First-principles data

Se4 Ti1 Zr1 (P2/m, no. 10), two-dimensional structure, 3 layers; PBE+D3(BJ); average nearest-neighbor distance ⟨dNN⟩ 2.586 angstrom; height difference Δz between the highest and lowest atoms 15.15 angstrom; avg. interlayer spacing 5.970 angstrom
Al1 As2 Ga2 P1 (Pm, no. 6), neutral P-on-Al antisite (next to 1 As and 3 P), 24-atom cell, from the pure elements; DFT (LDA) (remark: doubtful: it includes the strain energy of another functional's geometry); E_f 2.72 eV
rock-salt BaS (Fm-3m, no. 225), (110)-oriented surface, 6.8 Å film; PET-MAD-S 1.6 (machine-learned potential); E_surf 0.81 J/m²
Al1 Mo6 Pt1 (Pm-3, no. 200), neutral Al-on-Pt antisite, 32-atom cell; DFT-PBE; electronic density of states near the Fermi level (within about 0.4 eV) 0.679 states/eV per atom
beta-Si3N4 (P63/m), (0001) surface, 7.3 Å film; DFT (r2SCAN) (remark: doubtful: it includes the strain energy of another functional's geometry); E_surf 3.03 J/m²; vs measured: Si3N4 (phase not stated): mean surface energy = 1.8 J/m² (powder, clean, not oxidised)
Pb2 S1 Se1, two-dimensional structure; hybrid DFT (HSE06) (remark: doubtful); EA 2.74 eV
As1 Ga3 In4 P6 (Cm, no. 8); DFT-PBEsol; calculated largest spacing between adjacent energy levels near the Fermi level 0.618 eV; calculated gap between the highest occupied and lowest unoccupied levels 0.618 eV
Pd5InP (P4/mmm), Se substituting for P, 1 in 4; MACE-MPA-0 (machine-learned potential); substitution energy 1.36 eV
Hf1 Mo2 Si2 Zr1 (Pmc2_1, no. 26); DFT (r2SCAN); unit-cell edge length a 3.506 angstrom; lattice constant b 8.197 angstrom; cell parameter along the c axis 6.955 angstrom
Mo1 N2 V1 (P-6m2, no. 187), (11-20)-oriented surface, 5.6 Å film; PET-MAD-S 1.6 (machine-learned potential); E_surf 2.43 J/m²
C14 Laves phase TaCo2, (10-10)-oriented surface, 4.1 Å film; r2SCAN+rVV10; net magnetic moment μ 0.93 Bohr magnetons per atom
Ge1 Sn1 (P-6m2, no. 187); WC; electronic density of states near the Fermi level (within about 0.2 eV) 0.040 states/eV per atom
chalcopyrite AgGaSe2 (I-42d), (110) surface, 4.2 Å film; DFT-PBE; ionization potential 5.98 eV
Pb5 Se3 Te2 (C2/m, no. 12); DFT-PBE; E_form -0.50 eV/atom
rock-salt YN (Fm-3m), (110) surface, 5.2 Å film; DFT-PBE; E_surf 2.49 J/m²
MoTe4Br (P-1), Cl substituting for Te (site 3 of 4), 1 in 16; vdW-DF2; largest atomic spin magnetic moment 0.483 Bohr magnetons
Fe3 Pd1 (Cmmm, no. 65); WC; net magnetic moment μ 2.11 Bohr magnetons per atom
O6 Re1 W1 (P4/mbm, no. 127), substitutional Ta impurity at the W site, 1 in 4; DFT-PBEsol; electronic density of states near the Fermi level (within about 0.4 eV) 0.138 states/eV per atom
cubic diamond (C), (110)-oriented surface, 3.8 Å film, hydrogen-capped; GLLB-SC; calculated E_gap 6.27 eV; vs measured: bulk C (diamond, Fd-3m): band gap = 5.4 eV (298 K)
C1 Ge1 Si1 Sn1 (P3m1, no. 156), (11-20)-oriented surface, 3.7 Å film; PBE+D3(BJ) (remark: doubtful: it includes the strain energy of another functional's geometry); E_surf 1.02 J/m²
Au1 Cs1 O1 (Cmcm, no. 63); DFT-PBEsol; calculated minimum vertical band gap 1.613 eV
SnSiO4 (Cmmm), (010) surface, 12.9 Å film; DFT-PBE (remark: doubtful: it includes the strain energy of another functional's geometry); E_surf 1.04 J/m²
Ge11 Si1 (P1, no. 1), neutral Si-on-Ge antisite (site 11 of 11), 24-atom cell, Si-rich; DFT-PBE; E_f 0.08 eV
Pt2 S1 Se2 Te1 (P3m1, no. 156), neutral Pt monovacancy (next to 6 Se), 24-atom cell, from the pure elements; PET-OMat-S (machine-learned potential) (remark: doubtful: it includes the strain energy of another functional's geometry); E_f 2.58 eV
Al1 As1 Ga1 In1 Sb2 (Cm, no. 8); MACE-MPA-0 (machine-learned potential); E_form -0.20 eV/atom
Co1 Ge1 Ni1 Si1 (Pmn2_1, no. 31), neutral Si-on-Ge antisite, 32-atom cell; DFT-PBE; electronic density of states near the Fermi level (within about 0.4 eV) 0.373 states/eV per atom
Hf1 S1 Se1 (P3m1, no. 156), two-dimensional structure, 5 layers; vdW-DF-cx (remark: doubtful); ionization potential 5.21 eV
C6 Mo1 Si2 Ti3 (C2, no. 5), (100)-oriented surface, 9.7 Å film; DFT (r2SCAN); E_surf 1.56 J/m²
Ni2GeSi (Pmm2), (110) surface, 6.9 Å film; DFT (r2SCAN) (remark: doubtful: it includes the strain energy of another functional's geometry); E_surf 0.92 J/m²
rutile RuO2; DFT (r2SCAN); unit-cell edge length a 4.483 angstrom; cell parameter along the c axis 3.113 angstrom; vs measured: a = 4.491, c = 3.107 Å (295 K, powder X-ray diffraction)
Ge3 Si5 (P-43m, no. 215); Tersoff (force field); volume per atom 21.0 A^3/atom
In2 N5 Sc3 (C2/m, no. 12); DFT-PBEsol; shear modulus (VRH average) 125.4 GPa; isotropic Young's modulus in the Voigt–Reuss–Hill (VRH) scheme 311.8 GPa